Formula	Symmetry	Case	Method	Result	experimental value
tetragonal BeLi2H4	I-42d	-	DFT (PBE)	density 0.74 g/cm³; energy of cohesion 2.58 eV/atom	-
hexagonal Rb3As	P6_3/mmc	-	r2SCAN+rVV10	magnetization M 0.00 Bohr magnetons per atom	-
tetragonal Zn4Cu3Ru2Sc	P4/mmm	-	r2SCAN meta-GGA	atomic volume 13.5 Å³/atom	-
LiSrAs	P63/mmc	no spin	r2SCAN meta-GGA	bulk modulus K 43 GPa	-
trigonal InAgTe2	P-3m1	-	r2SCAN meta-GGA	atomic volume 27.7 Å³/atom	InAgTe2 (I-42d): volume 33.02 Å³/atom (diffraction)
LaRu2Al2B	P4/mmm	-	r2SCAN meta-GGA	shear modulus G 98.9 GPa; Young's modulus E 240 GPa	-
ThCr2Si2-type Pd2LaAs2	-	-	r2SCAN meta-GGA	magnetization M 0.00 Bohr magnetons per atom	-
Lu4Sc2Ru2Al	Immm	-	r2SCAN meta-GGA	density 8.37 g/cm³; energy relative to the most stable decomposition products 61 meV/atom; energy of cohesion 5.00 eV/atom; electronic density of states at the Fermi level N(EF) 0.57 per eV per atom	-
Fr5Zr2Br2F11	C2/m	-	r2SCAN meta-GGA	atomic volume 28.5 Å³/atom	-
orthorhombic TiCsF4	Imma	-	r2SCAN meta-GGA	largest atomic magnetic moment 0.68 Bohr magnetons; magnetisation μ0M 0.00 T; E(lowest non-FM order) − E(FM) -15 meV per magnetic atom	-
calcite-type FeBO3	-	transition: Néel	r2SCAN+U fit to orders	molecular-field Néel point (fit to ordered spin states) 413 K; Weiss constant from a fit to ordered spin states -460 K; magnon bandwidth from energy mapping 43 meV; spin-wave velocity (total-energy mapping) 15.9 km s⁻¹	-
trigonal TiMnLiBr6	P312	-	r2SCAN+U+rVV10	enthalpy of formation -1.42 eV/atom	-